First-principles data

With r²SCAN, we obtain for Mo4Zn3Al8Si (space group P4/mmm) a largest atomic moment of 0.54 μB, a magnetisation of 0.00 T, a size of the spin polarisation at Fermi level of 0.00 % and a lead of parallel spins over the best other order of -17 meV per magnetic atom.
With r²SCAN, we obtain for orthorhombic Co3Fe2TaSb3 (space group Imm2, #44) a largest atomic moment of 3.27 μB, a magnetisation of 0.70 T, a size of the spin polarisation at Fermi level of 100 % and a lead of parallel spins over the best other order of 67 meV per magnetic atom.
Calculations on triclinic TiCrO3 (space group P-1, #2) with r2SCAN+U yield a largest atomic moment of 2.46 μB, a magnetisation of 0.00 T and a lead of parallel spins over the best other order of -8 meV per magnetic atom.
With r²SCAN, we obtain for cubic AgCu4Ce (space group F-43m, #216) (remark: the magnetic order is undecided) a largest atomic moment of 0.76 μB, a magnetisation of 0.10 T, a size of the spin polarisation at Fermi level of 36 % and a lead of parallel spins over the best other order of 3 meV per magnetic atom.
With r²SCAN, we obtain for La6PaO12 (space group R-3) a largest atomic moment of 0.15 μB, a magnetisation of 0.04 T, a size of the spin polarisation at Fermi level of 96 % and a lead of parallel spins over the best other order of 11 meV per magnetic atom.
With r²SCAN, we obtain for orthorhombic ZnCeCsSe2S (space group Cmcm, #63) a largest atomic moment of 1.01 μB, a magnetisation of 0.00 T and a lead of parallel spins over the best other order of -1 meV per magnetic atom.
Calculations on cubic Rh6MnMg4P6 (space group Im-3m, #229) with GGA-PBEsol yield a largest atomic moment of 0.85 μB, a magnetisation of 0.03 T, a size of the spin polarisation at Fermi level of 32 % and a lead of parallel spins over the best other order of 7 meV per magnetic atom.
Calculations on monoclinic Cu4BiAg2O8 (space group P2/c, #13) with r²SCAN yield a largest atomic moment of 0.57 μB, a magnetisation of 0.00 T, a size of the spin polarisation at Fermi level of 0.00 % and a lead of parallel spins over the best other order of -7 meV per magnetic atom.
Calculations on orthorhombic Pt2Ni3Fe (space group Cmmm, #65) with r²SCAN yield a largest atomic moment of 3.32 μB, a magnetisation of 0.98 T, a size of the spin polarisation at Fermi level of 46 % and a lead of parallel spins over the best other order of 56 meV per magnetic atom.
Calculations on cubic Ir8Ni12FeRe2B6 (space group Fm-3m, #225) with r²SCAN yield a largest atomic moment of 3.42 μB, a magnetisation of 0.35 T, a size of the spin polarisation at Fermi level of 77 % and a lead of parallel spins over the best other order of 68 meV per magnetic atom.
Calculations on BaPd6O8 (space group Fm-3m) with r²SCAN (remark: the magnetic order is undecided) yield a largest atomic moment of 0.12 μB, a magnetisation of 0.09 T and a size of the spin polarisation at Fermi level of 52 %.
With r2SCAN+U, we obtain for monoclinic V2NiO6 (space group C2/m, #12) (remark: the magnetic order is undecided) a largest atomic moment of 1.68 μB, a magnetisation of 0.20 T and a lead of parallel spins over the best other order of 0.0 meV per magnetic atom.
Calculations on triclinic GdYFeSc3O12 (space group P1, #1) with r²SCAN (remark: the magnetic order is undecided) yield a largest atomic moment of 6.83 μB, a magnetisation of 0.12 T and a lead of parallel spins over the best other order of -3 meV per magnetic atom.
With r2SCAN+U, we obtain for monoclinic MnCoO4 (space group C2/c, #15) a largest atomic moment of 2.64 μB, a magnetisation of 0.00 T and a lead of parallel spins over the best other order of -5 meV per magnetic atom.
Calculations on tetragonal VIr2O6 (space group P42/mnm, #136) with r²SCAN yield a largest atomic moment of 0.94 μB, a magnetisation of 0.00 T, a size of the spin polarisation at Fermi level of 0.00 % and a lead of parallel spins over the best other order of -6 meV per magnetic atom.
With r2SCAN+U, we obtain for tetragonal CrAlSbO6 (space group P42nm, #102) a largest atomic moment of 1.76 μB, a magnetisation of 0.00 T and a lead of parallel spins over the best other order of -2 meV per magnetic atom.
Calculations on CoIr2 (space group P-6m2) with r²SCAN yield a largest atomic moment of 2.14 μB, a magnetisation of 0.00 T, a size of the spin polarisation at Fermi level of 0.00 % and a lead of parallel spins over the best other order of -11 meV per magnetic atom.
Calculations on monoclinic RuGa15ON15 (space group Cm, #8) with r²SCAN yield a largest atomic moment of 2.17 μB, a magnetisation of 0.00 T and a lead of parallel spins over the best other order of -4 meV per magnetic atom.
Calculations on hexagonal Th2La3Ge3 (space group P63/mcm, #193) with r²SCAN yield a largest atomic moment of 0.26 μB, a magnetisation of 0.12 T, a size of the spin polarisation at Fermi level of 31 % and a lead of parallel spins over the best other order of 23 meV per magnetic atom.
Calculations on orthorhombic NaO3 (space group Pcca, #54) with r2SCAN+rVV10 yield a largest atomic moment of 0.30 μB, a magnetisation of 0.00 T and a lead of parallel spins over the best other order of -1 meV per magnetic atom.
With r²SCAN, we obtain for triclinic Ir8ZnBa7F48 (space group P1, #1) (remark: the magnetic order is undecided) a largest atomic moment of 0.51 μB, a magnetisation of 0.10 T and a lead of parallel spins over the best other order of 0.0 meV per magnetic atom.
Calculations on monoclinic V5O9 (space group C2/m, #12) with r²SCAN yield a largest atomic moment of 1.47 μB, a magnetisation of 0.53 T and a lead of parallel spins over the best other order of 4 meV per magnetic atom.
When FeAsO4 (P21/c) is measured, the ordered moment is 4.01 μB (for Fe, 4.2 K, time-of-flight neutron powder diffraction). With r2SCAN+U, we obtain for tetragonal FeAsO4 (space group I-4, #82) a largest atomic moment of 3.84 μB, a magnetisation of 0.00 T and a lead of parallel spins over the best other order of -10.6 meV per magnetic atom.
With HSE, we obtain for LiAg24Sr7F48 (space group Cmm2) (remark: the magnetic order is undecided) a largest atomic moment of 0.57 μB and a magnetisation of 0.01 T.
Calculations on AcNi5 (space group P6/mmm) with r²SCAN yield a largest atomic moment of 0.50 μB, a magnetisation of 0.25 T, a size of the spin polarisation at Fermi level of 56 % and a lead of parallel spins over the best other order of 25 meV per magnetic atom.
Calculations on orthorhombic HfMnN2 (space group Pna21, #33) with HSE yield a largest atomic moment of 4.00 μB, a magnetisation of 0.00 T and a lead of parallel spins over the best other order of -118 meV per magnetic atom.
Calculations on triclinic W7TiNiCa7Sr16O48 (space group P1, #1) with r2SCANh yield a largest atomic moment of 1.80 μB and a magnetisation of 0.02 T.
Calculations on cubic CrNaCs2F6 (space group Fm-3m, #225) with r2SCAN+U (remark: the magnetic order is undecided) yield a largest atomic moment of 2.43 μB, a magnetisation of 0.21 T and a lead of parallel spins over the best other order of 0.0 meV per magnetic atom.
With r²SCAN, we obtain for trigonal Ti3B5O (space group P-3m1, #164) (remark: the magnetic order is undecided) a largest atomic moment of 0.06 μB, a magnetisation of 0.03 T, a size of the spin polarisation at Fermi level of 19 % and a lead of parallel spins over the best other order of 1 meV per magnetic atom.
Calculations on rhombohedral AgRbCs (space group R3m, #160) with r2SCAN+rVV10 (remark: the magnetic order is undecided) yield a largest atomic moment of 0.03 μB, a magnetisation of 0.03 T and a size of the spin polarisation at Fermi level of 2 %.
Calculations on rhombohedral Al7BeAg8O16 (space group R-3m, #166) with r²SCAN (remark: the magnetic order is undecided) yield a largest atomic moment of 0.07 μB, a magnetisation of 0.03 T, a size of the spin polarisation at Fermi level of 49 % and a lead of parallel spins over the best other order of 2 meV per magnetic atom.
With r²SCAN, we obtain for Hf3Cu2Ag (space group P4/nmm) (remark: the magnetic order is undecided) a largest atomic moment of 0.26 μB, a magnetisation of 0.12 T, a size of the spin polarisation at Fermi level of 5 % and a lead of parallel spins over the best other order of 2 meV per magnetic atom.